Compound & Space group & Theory & Remark & Atomic volume [A^3/atom] & experiment \\
\hline
monoclinic Ni8Co4Fe & C2/m & PET-OMat-S (machine-learned potential) & - & 10.9 & - \\
Rh4NiZn & C2/m & DFT-r2SCAN & - & 13.2 & - \\
Co2Ni2Cu3 & R-3m & DFT-r2SCAN & - & 11.0 & - \\
tetragonal ordered MgSe0.8Te0.2 & I-4m2 & DFT-PBEsol & - & 27.5 & - \\
monoclinic Al3Sc2Ge2 & C2/m & DFT-PBEsol & - & 17.4 & - \\
Sc6PtSe2 & P-62m & DFT-r2SCAN & - & 20.2 & - \\
Mn4Fe4Co & I4/mmm & DFT-PBEsol & - & 10.7 & - \\
MnAs2F12 & P-1 & r²SCAN+rVV10 & - & 12.2 & - \\
monoclinic GaCs3As2 & C2/c & DFT-r2SCAN & - & 45.6 & GaCs3As2 (P21/c): volume = 40.30 Å³/atom (diffraction) \\
tetragonal CoMo2Ti3 & P4/mmm & r²SCAN+rVV10 & - & 14.8 & - \\
Fe & P6/mmm & DFT-PBEsol & doubtful & 10.3 & Fe (Im-3m): volume = 11.64 Å³/atom (10 K, diffraction) \\
cubic ordered Zr0.75Ti0.25NiGe & P-43m & DFT-r2SCAN & - & 16.3 & - \\
orthorhombic ZrBaF6 & Cmme & DFT-HSE06 & - & 15.1 & volume = 15.02 Å³/atom (293 K, diffraction) \\
orthorhombic MoTa3 & Pmma & PET-OMAD-S (machine-learned potential) & - & 17.0 & - \\
tetragonal AlNaSe2 & I-42d & DFT-PBEsol & - & 25.8 & AlNaSe2 (C2/c): volume = 24.88 Å³/atom (diffraction) \\
monoclinic ordered Hf0.5Zr1.5Co2Zn & C2 & DFT-r2SCAN & - & 15.5 & - \\
hexagonal CuNiSr2P2 & P-6m2 & PET-OMat-S (machine-learned potential) & - & 20.5 & - \\
monoclinic ScIBr & P21/m & rVV10 & - & 30.2 & - \\
TaTiRu6 & Pmm2 & DFT-PBEsol & - & 14.1 & - \\
monoclinic Sn3O4 & P21/c & r²SCAN+D3(BJ) & - & 16.2 & - \\
tetragonal Cu2NiPt & P4mm & MACE-MPA-0 (machine-learned potential) & - & 12.7 & - \\
orthorhombic HfO2 & Pbcn & DFT-HSE06 & - & 12.3 & HfO2 (P21/c): volume = 11.53 Å³/atom (diffraction) \\
Cs2La2Bi2S & I4/mmm & PET-OMat-S (machine-learned potential) & - & 44.6 & - \\
Ti8V3CrIr4 & Pm-3m & LAK & doubtful & 15.4 & - \\